| Formula | Symmetry | System | Functional | Remark | Result | experiment |
|---|---|---|---|---|---|---|
| δ-NbN | - | - | DFT (LDA) | - | a-axis length 4.357 Å; ρ 8.584 g/cm3; average nearest-neighbor distance ⟨d_NN⟩ 2.179 Å | a = 4.39 Å (cubic, 298 K), density 8.4 g/cm³ (NaCl type) |
| ordered HgS0.5Se0.5 | P3m1, #156 | -2.4% isotropic strain within the (0001) plane | PET-MAD-S 1.6 (machine-learned potential) | - | V/N 27.2 Å3/atom | - |
| TaNiAl2 | I4/mmm, #139 | - | DFT-PBE | - | electronic DOS in a window of about ±0.2 eV centered on the Fermi energy 0.821 states/eV per atom; ⟨v_F⟩ 2.664 10⁵ m/s | - |
| GaIn2BAs4 | Cm, #8 | under 4 GPa pressure | DFT-PBE | - | calculated E_g 0.00 eV | - |
| L10 FeNi | P4/mmm, #123 | -2% isotropic strain within the (001) plane | PW91 | - | net spin moment 1.52 μB/atom | unstrained FeNi (alloy, Fm-3m): saturation moment per atom 1.64 μB (magnetic induction) |
| GdMnP | P-62m, #189 | - | PBE+U | - | largest single-site spin moment (m_max) 7.010 μB | - |
| Sc2PCl | Fmmm | at 9 GPa | DFT-r2SCAN | - | electronic DOS in a window of about ±0.2 eV centered on the Fermi energy 0.564 states/eV per atom | - |
| CdZn5S5Se | P3m1, #156 | - | MACE-MPA-0 (machine-learned potential) | - | Hill-averaged shear modulus G_H 26.87 GPa; polycrystalline Young's modulus (Hill) 70.55 GPa; elastic stiffness c11 99.67 GPa; elastic stiffness c12 47.61 GPa; elastic stiffness c13 36.86 GPa; elastic stiffness c33 124.0 GPa | - |
| MoRu2Co | P4/mmm | on the lattice of NbRu2Co | DFT-PBE | - | transverse acoustic velocity v_T in polycrystalline form 3.634 km/s; Debye temperature Θ_D from the average sound velocity 500.3 K | - |
| cubic CsPbBr3 | Pm-3m, #221 | -0.75% isotropic strain within the (001) plane | PET-MAD-S 1.6 (machine-learned potential) | - | V/N 41.3 Å3/atom | unstrained CsPbBr3 (Pm-3m): volume 40.45 Å³/atom (diffraction) |
| CuAu-ordered AlInAs2 | P-4m2 | - | PBEsol+D3 | - | V/N 24.9 Å3/atom | - |
| Al6P2AsSb3 | Pmm2, #25 | - | DFT-PBEsol | without LO-TO splitting | highest phonon wavenumber at q = 0 (without LO–TO splitting) 404 cm⁻¹ | - |